First-principles data

Calculations on BeZnSn₂Sb₄ (space group I4̄, tetragonal) with r2SCAN yield a formation energy of -0.1 eV/atom.
With r2SCAN, we obtain for CaCoGeH (space group P4/nmm, tetragonal) a plasma energy in r2SCAN of 2.77 eV, a resistivity at 300 K of a square wire 8 nm wide in r2SCAN of 43.6 μΩ cm, a phonon-limited resistivity at 77 K by Ziman's formula in r2SCAN of 4.34 μΩ cm, a rise of the phonon-limited resistivity with temperature at 300 K in r2SCAN of 0.38 % per K, a Drude lifetime of the electrons at 300 K of 21.4 fs and a ratio of the highest to the lowest resistivity by direction in r2SCAN of 1.63.
With HSE06, we obtain for BaIn₂Te₄ (space group I422, tetragonal) a calculated band gap of 1.6 eV.
Calculations on Ti₂O₃F₂ (space group Cmmm, orthorhombic) with r2SCAN yield an electronic permittivity of 4.64, a lowest optical vibration of 81 cm⁻¹, a highest vibration at Γ, with the longitudinal shift of 1024 cm⁻¹, a largest principal refractive index of 2.35 and a largest principal Born charge of Ti of 7.32 e.
With HSE06, we obtain for chalcopyrite magnesium silicon phosphide (space group I4̄2d, tetragonal) a calculated band gap of 2.0 eV. As measured, it has a band gap of 2.34 eV (chalcopyrite, UV-vis-NIR transmittance).
Calculations on CsAu₂F₇ (space group Cc, monoclinic) with r2SCAN yield a formation energy of -1.6 eV/atom.
Calculations on CaNiBN (space group P4/nmm, tetragonal) with r2SCAN yield a net magnetic moment of 0.0 μB/atom.
With r2SCAN, we obtain for NaLi₂InP₂ (space group I4̄2d, tetragonal) a formation energy of -0.6 eV/atom.